Calculated properties

compound  symmetry  method  remark  result  observed
schafarzikite (FeSb$_{2}$O$_{4}$)  -  r²SCAN+rVV10  -  spin magnetic moment μ$_{S}$ on the iron atom 3.41 μB  ordered moment = 3.8 μB (for Fe, 4.2 K)
La$_{4}$FeSb$_{2}$S$_{10}$  Pbcm  GGA-PBE  -  spin magnetic moment μ$_{S}$ on the iron atom 3.01 μB  -
YIG (YIG)  -  BEEF-vdW  -  spin magnetic moment μ$_{S}$ on the iron atom 3.65 μB  ordered moment = 3.75 μB (garnet, for Fe, octahedral (a) site, polarized neutron diffraction)
kamiokite (Fe$_{2}$Mo$_{3}$O$_{8}$)  -  PBE0  -  spin magnetic moment μ$_{S}$ on the iron atom 3.46 μB; spin magnetic moment μ$_{S}$ on the molybdenum atom 0.01 μB  ordered moment = 4.61 μB (hexagonal polar, for Fe, 1.7 K, neutron powder diffraction)
chalcopyrite AgFeSe2  I-42d  optB88-vdW  -  spin magnetic moment μ$_{S}$ on the iron atom 3.05 μB  -
bismuth iron molybdate  C2/c  r²SCANh  -  spin magnetic moment μ$_{S}$ on the iron atom 3.84 μB  -
spinel iron orthogermanate  -  r²SCAN+rVV10  -  spin magnetic moment μ$_{S}$ on the iron atom 3.46 μB  ordered moment = 3 μB (for Fe, give or take 0.1, in a non-coplanar order with six propagation vectors, by neutron diffraction, on a single crystal)
tetragonal iron telluride  P4/nmm  DFT-LDA  -  spin magnetic moment μ$_{S}$ on the iron atom 1.28 μB  ordered moment = 2 μB (for Fe, approximate, slightly off-stoichiometric)
hematite (ferric oxide)  -  r²SCANh  -  spin magnetic moment μ$_{S}$ on the iron atom 3.87 μB  ordered moment = 4.9 μB (α, for Fe)
roaldite (tetrairon nitride)  -  r²SCAN0  -  spin magnetic moment μ$_{S}$ on the iron atom 3.24 μB  ordered moment = 2.98 μB (E2_1 cubic, for Fe, 1a site)
B20 iron germanide  -  B3LYP  -  spin magnetic moment μ$_{S}$ on the iron atom 2.75 μB  ordered moment = 1 μB (cubic B20, for Fe, quoted from earlier work)
erbium orthoferrite  Pnma  revPBE+D3  4f moments left out  spin magnetic moment μ$_{S}$ on the iron atom 3.54 μB  ordered moment = 4.62 μB (orthorhombic perovskite, powder, for Fe, neutron diffraction)